Simulation summary

scandium gallium oxide ScGaO3 in R3c, rhombohedral | DFT-PBEsol | density: 5.088 g cm⁻³ | mean distance to the closest neighbouring atom: 1.960 angstrom | lattice parameter a: 5.173 angstrom | lattice parameter c: 13.75 angstrom | average nearest-neighbor distance around Sc (CN = 6): 2.114 angstrom
Ga2AlInP4 in P2221, 2 + 2 superlattice | DFT-PBE | density: 3.797 g cm⁻³ | mean distance to the closest neighbouring atom: 2.409 angstrom | lattice parameter a: 5.629 angstrom | b lattice parameter: 11.22 angstrom | lattice parameter c: 5.612 angstrom | average nearest-neighbor distance around Al (CN = 4): 2.388 angstrom
Sb in P6/mmm, hexagonal | DFT (r2SCAN) | density: 7.046 g cm⁻³ | mean distance to the closest neighbouring atom: 3.079 angstrom | lattice parameter a: 3.281 angstrom | lattice parameter c: 3.079 angstrom | average nearest-neighbor distance around Sb (CN = 8): 3.230 angstrom; vs lab value: Sb (grey, R-3m): density 6.69 g/cm³
anti-Ruddlesden–Popper Ca4As2O | DFT (r2SCAN) | density: 3.401 g cm⁻³ | mean distance to the closest neighbouring atom: 2.572 angstrom | lattice parameter a: 4.547 angstrom | lattice parameter c: 15.40 angstrom | average nearest-neighbor distance around Ca (CN = 2): 2.535 angstrom; vs lab value: a = 4.537 Å
ordered Hf0.5Ti0.5C in P-6m2, hexagonal | DFT (LDA) | density: 9.649 g cm⁻³ | mean distance to the closest neighbouring atom: 2.161 angstrom | lattice parameter a: 3.220 angstrom | lattice parameter c: 4.797 angstrom | average nearest-neighbor distance around C (CN = 6): 2.184 angstrom
ordered Sn0.125Ge0.125Si0.75 in P3m1, trigonal, 1 + 1 superlattice | DFT-PBEsol | density: 3.412 g cm⁻³ | mean distance to the closest neighbouring atom: 2.391 angstrom | lattice parameter a: 3.935 angstrom | lattice parameter c: 13.06 angstrom | average nearest-neighbor distance around Sn (CN = 4): 2.526 angstrom | average nearest-neighbor distance around Ge (CN = 4): 2.411 angstrom
WCo2Al intermetallic in P4/mmm, tetragonal | DFT-PBE | density: 10.78 g cm⁻³ | mean distance to the closest neighbouring atom: 2.550 angstrom | lattice parameter a: 4.314 angstrom | lattice parameter c: 2.722 angstrom | average nearest-neighbor distance around W (CN = 8): 2.550 angstrom
PtTiSe2Te2 in P3m1, trigonal, 2 + 2 superlattice | DFT-PBEsol | density: 7.855 g cm⁻³ | mean distance to the closest neighbouring atom: 2.604 angstrom | lattice parameter a: 3.775 angstrom | lattice parameter c: 22.48 angstrom | average nearest-neighbor distance around Pt (CN = 6): 2.579 angstrom | average nearest-neighbor distance around Ti (CN = 6): 2.681 angstrom
ordered Si0.5Ge0.5 in I-4m2, tetragonal, 3 + 3 superlattice | DFT (r2SCAN) | density: 3.915 g cm⁻³ | mean distance to the closest neighbouring atom: 2.393 angstrom | lattice parameter a: 3.927 angstrom | lattice parameter c: 16.62 angstrom | average nearest-neighbor distance around Ge (CN = 4): 2.424 angstrom | average nearest-neighbor distance around Si (CN = 4): 2.382 angstrom
hcp Mg | DFT-PBEsol | density: 1.796 g cm⁻³ | lattice parameter a: 3.188 angstrom | average nearest-neighbor distance around Mg (CN = 12): 3.168 angstrom; vs lab value: density 1.74 g/cm³ (cast), a = 3.209, c = 5.213 Å (hcp, 293 K)
Ga2PSb in Cm | DFT-PBEsol | density: 5.045 g cm⁻³ | mean distance to the closest neighbouring atom: 2.439 angstrom | lattice parameter a: 15.09 angstrom | b lattice parameter: 4.072 angstrom | lattice parameter c: 7.049 angstrom | conventional unit cell angle β: 117.3 deg
HfZnCd intermetallic in Imma, orthorhombic, 1 + 1 superlattice | DFT-PBEsol | density: 10.95 g cm⁻³ | mean distance to the closest neighbouring atom: 2.800 angstrom | lattice parameter a: 5.290 angstrom | b lattice parameter: 5.442 angstrom | lattice parameter c: 7.505 angstrom | average nearest-neighbor distance around Zn (CN = 6): 2.661 angstrom
ZrHfCN in P-6m2, hexagonal, 2 + 2 superlattice | DFT-PBE | density: 9.891 g cm⁻³ | mean distance to the closest neighbouring atom: 2.289 angstrom | lattice parameter a: 3.223 angstrom | lattice parameter c: 11.04 angstrom | average nearest-neighbor distance around N (CN = 6): 2.330 angstrom | average nearest-neighbor distance around C (CN = 6): 2.304 angstrom
strontium cadmium arsenide SrCd2As2 in P-3m1, trigonal | DFT (r2SCAN) | density: 5.914 g cm⁻³ | mean distance to the closest neighbouring atom: 2.824 angstrom | lattice parameter a: 4.483 angstrom | lattice parameter c: 7.457 angstrom | average nearest-neighbor distance around Sr (CN = 6): 3.194 angstrom; vs lab value: a = 4.46, c = 7.42 Å
cadmium manganese nickel oxide Cd2MnNiO4 in P3m1, trigonal, 1 + 1 superlattice | DFT (LDA) (remark: not the ground state) | density: 6.335 g cm⁻³ | mean distance to the closest neighbouring atom: 1.980 angstrom | lattice parameter a: 3.323 angstrom | lattice parameter c: 11.03 angstrom | average nearest-neighbor distance around Ni (CN = 4): 1.941 angstrom | average nearest-neighbor distance around Mn (CN = 4): 1.964 angstrom
tantalum tin lead sulfide Ta2SnPbS4 in P-3m1, trigonal, 1 + 1 superlattice | DFT-PBEsol | density: 8.148 g cm⁻³ | mean distance to the closest neighbouring atom: 2.556 angstrom | lattice parameter a: 3.305 angstrom | lattice parameter c: 17.58 angstrom | average nearest-neighbor distance around Sn (CN = 2): 2.790 angstrom | average nearest-neighbor distance around Pb (CN = 2): 2.896 angstrom
AlGaN2 in P3m1, 2 + 2 superlattice | DFT-PBE | density: 4.624 g cm⁻³ | mean distance to the closest neighbouring atom: 1.925 angstrom | lattice parameter a: 3.173 angstrom | lattice parameter c: 10.28 angstrom | average nearest-neighbor distance around Ga (CN = 4): 1.957 angstrom | average nearest-neighbor distance around Al (CN = 4): 1.919 angstrom
ordered Cd0.75Hg0.25Se0.25S0.25Te0.5 in P3m1, trigonal, 2 + 2 superlattice | DFT-PBEsol | density: 6.177 g cm⁻³ | mean distance to the closest neighbouring atom: 2.649 angstrom | lattice parameter a: 4.407 angstrom | lattice parameter c: 28.91 angstrom | average nearest-neighbor distance around Se (CN = 4): 2.662 angstrom | average nearest-neighbor distance around S (CN = 4): 2.601 angstrom
Zr2Ta2C2PN in P4/mmm, 1 + 1 superlattice | DFT-PBEsol | density: 9.940 g cm⁻³ | mean distance to the closest neighbouring atom: 2.241 angstrom | lattice parameter a: 3.326 angstrom | lattice parameter c: 9.261 angstrom | average nearest-neighbor distance around N (CN = 6): 2.285 angstrom | average nearest-neighbor distance around P (CN = 6): 2.395 angstrom
BiNaTeSe in P3m1, trigonal, 3 + 3 superlattice | DFT-PBE | density: 4.955 g cm⁻³ | mean distance to the closest neighbouring atom: 2.893 angstrom | lattice parameter a: 5.196 angstrom | lattice parameter c: 18.86 angstrom | average nearest-neighbor distance around Te (CN = 4): 3.015 angstrom | average nearest-neighbor distance around Se (CN = 4): 2.976 angstrom
ordered NaSbS1.5Te0.5 in Cm, monoclinic | DFT-PBE | density: 4.062 g cm⁻³ | mean distance to the closest neighbouring atom: 2.714 angstrom | lattice parameter a: 14.21 angstrom | b lattice parameter: 4.086 angstrom | lattice parameter c: 7.286 angstrom | conventional unit cell angle β: 97.24 deg
ordered Mg0.5Zn0.5SiS3 in P1, triclinic, 2 + 2 superlattice | DFT-PBEsol | density: 2.639 g cm⁻³ | mean distance to the closest neighbouring atom: 2.149 angstrom | lattice parameter a: 6.234 angstrom | b lattice parameter: 6.495 angstrom | lattice parameter c: 12.15 angstrom | average nearest-neighbor distance around Zn (CN = 4): 2.348 angstrom
tungsten hafnium oxide WHfO4 in Cmmm, orthorhombic | DFT-PBE | density: 9.642 g cm⁻³ | mean distance to the closest neighbouring atom: 2.042 angstrom | lattice parameter a: 6.830 angstrom | b lattice parameter: 6.990 angstrom | lattice parameter c: 3.076 angstrom | average nearest-neighbor distance around Hf (CN = 6): 2.092 angstrom
cadmium lead mercury selenide CdPbHg2Se4 in P3m1, trigonal, 2 + 2 superlattice | DFT-PBEsol | density: 6.950 g cm⁻³ | mean distance to the closest neighbouring atom: 2.682 angstrom | lattice parameter a: 4.354 angstrom | lattice parameter c: 30.17 angstrom | average nearest-neighbor distance around Cd (CN = 4): 2.648 angstrom | average nearest-neighbor distance around Pb (CN = 4): 2.937 angstrom